Computed values

Crystal  Space group  Case  Functional  Result  lab value
KLaSi  P6<sub>3</sub>/mmc, no. 194  -  DFT-r2SCAN  crystal density 3.93 g/cm3; energy relative to competing phases 223 meV atom⁻¹; cohesive energy (E<sub>coh</sub>) 3.47 eV atom⁻¹; N(E<sub>F</sub>) 0.06 per eV per atom  -
MgZnHf<sub>2</sub>N<sub>4</sub>  Pm, no. 6  -  DFT-HSE06  computed lowest direct bandgap 3.35 eV  -
La<sub>3</sub>ONSe<sub>2</sub>  C2/m, no. 12  -  r2SCANh  mean atomic volume 24.2 Å³ per atom  -
Na<sub>2</sub>ThS<sub>3</sub>  C2/m, no. 12  -  HSEsol  computed band gap 3.73 eV  -
GdSeF  P4/nmm, no. 129  -  DFT-PBE  computed lowest direct bandgap 0.90 eV  -
Eu3Pt3Si2P  P-62m  -  r2SCAN+rVV10  elastic shear modulus 39 GPa; modulus of elasticity in tension 104 GPa  -
PdSeS  P212121  -  DFT-HSE06  computed band gap 0.81 eV  PdSeS (PdS2 type): band gap 0.65 eV
Rb2CoS3  C2/m  compare: mixture  DFT-PBEsol  volume calculated with the PBEsol functional 27.93 Å³ per atom; E<sub>f</sub> (PBEsol) -0.688 eV atom⁻¹; highest PBEsol on-site magnetic moment 1.84 μ_B  -
AcSiO<sub>2</sub>N  Cmc2<sub>1</sub>, no. 36  -  DFT-HSE06  mean atomic volume 14.4 Å³ per atom  -
K2Cu2TiS4  P42/nnm  -  DFT-PBE  computed lowest direct bandgap 1.90 eV  K2Cu2TiS4 (P42/mcm): band gap 2.04 eV (optical absorption)
BiNiReO6  Cc  -  r2SCAN+U  enthalpy of formation -1.59 eV atom⁻¹  -
PbPdF<sub>4</sub>  I4/mcm, no. 140  -  DFT-r2SCAN  elastic shear modulus 18 GPa; modulus of elasticity in tension 50 GPa  -
CaAu7Si2  Cmmm  -  DFT-r2SCAN  enthalpy of formation -0.29 eV atom⁻¹  -
RuPdP  F-43m, no. 216  -  DFT-r2SCAN  crystal density 9.23 g/cm3; energy relative to competing phases -10 meV atom⁻¹; cohesive energy (E<sub>coh</sub>) 5.12 eV atom⁻¹; N(E<sub>F</sub>) 0.37 per eV per atom  -
(SBrF<sub>2</sub>)(BF<sub>4</sub>)  Cm, no. 8  -  r2SCAN+D3  crystal density 2.70 g/cm3  -
tetragonal Ba<sub>2</sub>CoSi<sub>2</sub>O<sub>7</sub>  -  -  r2SCAN+U  enthalpy of formation -3.00 eV atom⁻¹  -
LiMnCrO<sub>3</sub>  C2, no. 5  double counting: following, kelvin: 600  PBEsol+DMFT at 600 K, paramagnetic  DMFT band gap in the paramagnetic phase 3.1 eV; largest long-time local moment (z component, paramagnetic DMFT) 4.8 μ_B; largest equal-time local moment ⟨m_z²⟩^(1/2) from dynamical mean-field theory (DMFT) 4.83 μ_B  -
BaTiS<sub>3</sub>  P6<sub>3</sub>mc, no. 186  -  DFT-r2SCAN  mean atomic volume 23.4 Å³ per atom  BaTiS3 (P63/mmc): volume 22.92 Å³/atom (diffraction)
VI<sub>2</sub>  P2/m, no. 10  -  r2SCAN+rVV10  crystal density 5.34 g/cm3; energy relative to competing phases 42 meV atom⁻¹; cohesive energy (E<sub>coh</sub>) 3.42 eV atom⁻¹  VI2 (P-3m1): cohesive energy 3.4 eV per atom (heats of formation); VI2 (β): density 5.25 g/cm³
Sr<sub>2</sub>Pb  Fm-3m, no. 225  -  DFT-HSE06  computed lowest direct bandgap 0.86 eV  -
Tl2HgSiTe4  I-42m  -  r2SCAN+rVV10  crystal density 7.58 g/cm3; energy relative to competing phases -19 meV atom⁻¹; cohesive energy (E<sub>coh</sub>) 2.79 eV atom⁻¹  density 7.687 g/cm³ (tetragonal, X-ray density)
Sr2CrRuO6  I4/m, tetragonal  -  DFT-r2SCAN  crystal density 6.02 g/cm3; energy relative to competing phases -50 meV atom⁻¹; cohesive energy (E<sub>coh</sub>) 5.47 eV atom⁻¹  -
HfNiB<sub>4</sub>  Cmmm, no. 65  -  DFT-r2SCAN  mean atomic volume 8.7 Å³ per atom  -
Ba<sub>3</sub>Al<sub>5</sub>  P6<sub>3</sub>/mmc, no. 194  -  DFT-r2SCAN  mean atomic volume 29.3 Å³ per atom  -
Ca3SnH2  Cmcm  -  DFT-r2SCAN  high-frequency dielectric constant ε<sub>∞</sub> (r2SCAN) 11.37  -
Na<sub>2</sub>MnCl<sub>4</sub>  P4<sub>2</sub>/mmc, no. 131  -  r2SCAN+U  net spin moment 0.00 μB per atom  -
VMoF5  C2/c  -  a study of an altermagnet's splitting in HSE06 (with r2SCAN+U's k-mesh correction)  HSE06-calculated average altermagnetic (AM) splitting of opposite-spin bands 0.030 eV  -
beta-PdBi<sub>2</sub>  -  compare: structure  RPBE against the same structure  RPBE energy above the lower-energy polymorph in the attempt's report 52 meV atom⁻¹  -
TaWNi  P4/nmm, no. 129  -  DFT-PBE  crystal density 15.56 g/cm3; energy relative to competing phases 21 meV atom⁻¹; cohesive energy (E<sub>coh</sub>) 7.29 eV atom⁻¹; N(E<sub>F</sub>) 0.47 per eV per atom  -
Cu3MoCl6  P31m  -  r2SCAN+U+rVV10  enthalpy of formation -0.80 eV atom⁻¹  -
Cs<sub>3</sub>Mo<sub>2</sub>Br<sub>9</sub>  R3m, no. 160  -  r2SCAN+U  highest magnetic moment on any atom 2.25 μ_B; J<sub>s</sub> 0.00 T; magnetic energy difference ΔE = E<sub>other</sub> − E<sub>FM</sub> (lowest-energy other order) -25 meV per magnetic atom  -
Ba2SrMoO6  Fm-3m  -  DFT-r2SCAN  crystal density 5.79 g/cm3; energy relative to competing phases 24 meV atom⁻¹; cohesive energy (E<sub>coh</sub>) 5.70 eV atom⁻¹  -